{"compound": "B1 GaN", "method": "r2SCAN+D3(BJ)", "remark": "doubtful: it includes the strain energy of another functional's geometry", "energy relative to the wurtzite structure [meV/atom]": 375.4}
{"compound": "ScMgAlO4 (scandium magnesium aluminum oxide)", "space_group": "R3m", "method": "rVV10", "remark": "doubtful: it includes the strain energy of another functional's geometry", "formation energy [eV/atom]": -3.3}
{"compound": "CaSrGaSi", "space_group": "Amm2", "method": "PBEsol", "volume [Å³/atom]": 26}
{"compound": "ordered Sn0.4Ge0.6S0.4Se0.6", "space_group": "R3m", "system": "at 0.5 GPa", "method": "r2SCAN", "remark": "without LO-TO splitting", "highest zone-center phonon frequency [cm-1]": 257}
{"compound": "AlBiLaO6Ru", "space_group": "R3", "method": "PBEsol+SOC", "net magnetic moment [μB/atom]": 0.1}
{"compound": "RbN3 (rubidium nitride)", "space_group": "P4/mmm", "system": "using the KN3 cell parameters", "method": "HSE06", "calculated smallest direct gap [eV]": 5.122}
{"compound": "W3Cr", "space_group": "Pm-3n", "method": "PBEsol", "volume [Å³/atom]": 15}
{"compound": "NaLiSe (sodium lithium selenide)", "space_group": "P4_2/mmc", "method": "PBEsol", "bulk modulus [GPa]": 30}
{"compound": "Li-Sc-Au-Ga compound LiScAuGa", "space_group": "F-43m", "method": "PBEsol", "formation energy [eV/atom]": -0.7}
{"compound": "Ca4Cd", "space_group": "I4/m", "method": "r2SCAN", "remark": "doubtful: the k-mesh, or the interpolation on it, may be too coarse", "lattice constant a [Å]": 9.691, "lattice constant c [Å]": 3.947}
{"compound": "CHf2Se", "space_group": "R-3m", "method": "WC", "density of states within about 0.2 eV of the Fermi level [states/eV per atom]": 0.307, "mean Fermi velocity [10⁵ m/s]": 3.526}
{"compound": "ordered Sn0.5Ge0.5S", "space_group": "Pm", "method": "rev-vdW-DF2", "remark": "doubtful: the gap is so narrow that the bands may be crossed or inverted", "calculated band gap [eV]": 0.1}
{"compound": "BeCd3Se2Te2", "space_group": "Cmm2", "method": "mTASK", "mean electron effective mass [m_e]": 0.18}
{"compound": "C2SiTi", "space_group": "R3m", "system": "+2% biaxial strain parallel to (0001), zero out-of-plane strain", "method": "HISS", "calculated smallest direct gap [eV]": 2.301, "energy relative to the unstrained cell [meV/atom]": 14.14, "mean in-plane stress, positive in tension [GPa]": 9.457}
{"compound": "Cd3SSeTe", "space_group": "C222_1", "method": "revPBE0", "calculated band gap [eV]": 2.1}
{"compound": "ordered SnCdS0.5Se1.5", "space_group": "R3m", "method": "MACE-MPA-0 (machine-learned potential)", "shear modulus (Hill average) [GPa]": 17.98, "Young's modulus (Hill average) [GPa]": 48.45, "elastic constant C11 [GPa]": 73.13, "elastic constant C12 [GPa]": 42.28, "elastic constant C13 [GPa]": 41.89, "elastic constant C33 [GPa]": 77.19}
{"compound": "GaHNaSb", "space_group": "P3m1", "method": "vdW-DF2", "volume [Å³/atom]": 24}
{"compound": "MgAs2 (magnesium arsenide)", "space_group": "Pna2_1", "method": "PET-OMat-S (machine-learned potential)", "volume [Å³/atom]": 28}
{"compound": "HfZrTiSe6", "space_group": "P312", "method": "vdW-DF-C09", "volume [Å³/atom]": 23}
{"compound": "SrAg2Te2 (strontium silver telluride)", "space_group": "P-3m1", "method": "MS2", "formation energy [eV/atom]": -0.7}
{"compound": "Cu-Ni-Sn compound CuNiSn4", "space_group": "R-3m", "method": "r2SCAN", "volume [Å³/atom]": 21}
{"compound": "ordered Mg0.5Hg0.5S", "space_group": "I4_1/amd", "method": "PBEsol", "density of states within about 0.2 eV of the Fermi level [states/eV per atom]": 0.144}
{"compound": "FeGa2S4", "space_group": "P-42m", "method": "PBEsol", "remark": "not the ground state", "lowest optical phonon at the zone centre (negative if imaginary) [cm⁻¹]": 96.13}
{"compound": "Zr3Al", "space_group": "P63/mmc", "method": "PBEsol", "remark": "without LO-TO splitting", "highest zone-center phonon frequency [cm-1]": 266}
{"compound": "Ni-Fe compound NiFe5", "space_group": "P2/m", "method": "HSE06", "net magnetic moment [μB/atom]": 2.6}
{"compound": "Sn3ZnO4 (tin zinc oxide)", "space_group": "Amm2", "method": "r2SCAN+rVV10", "volume [Å³/atom]": 17}
{"compound": "ordered Ti4Zn0.5Cd0.5", "space_group": "Cmmm", "method": "HSE06", "density of states within about 0.4 eV of the Fermi level [states/eV per atom]": 0.792, "highest zone-centre vibration of the computed cell [cm⁻¹]": 285.6}
{"compound": "Ca2RuZnO6 (calcium ruthenium zinc oxide)", "space_group": "I4/m", "system": "using the Sr2RuZnO6 cell parameters", "method": "r2SCAN", "calculated band gap [eV]": 0.0}
{"compound": "Ca-Rh-Zn compound Ca2Rh2Zn", "space_group": "Immm", "method": "BLYP", "remark": "without LO-TO splitting", "highest zone-center phonon frequency [cm-1]": 208}
{"compound": "stannite Cu2ZnGeSe4", "space_group": "I-42m", "method": "SOGGA", "volume [Å³/atom]": 21, "measured": "volume 21.73 Å³/atom (diffraction)"}
{"compound": "Sc-Pt-In compound ScPt2In", "space_group": "P6_3/mmc", "method": "PBEsol", "elastic constant C33 [GPa]": 211.8, "elastic constant C44 [GPa]": 26.99, "Poisson's ratio (Hill average)": 0.386, "longitudinal speed of sound in a polycrystal [km/s]": 4.056, "transverse speed of sound in a polycrystal [km/s]": 1.746, "elastic Debye temperature [K]": 222.8}
{"compound": "Sc-Pt-Zn compound Sc3Pt2Zn", "space_group": "P4/mmm", "method": "r2SCAN", "volume [Å³/atom]": 18}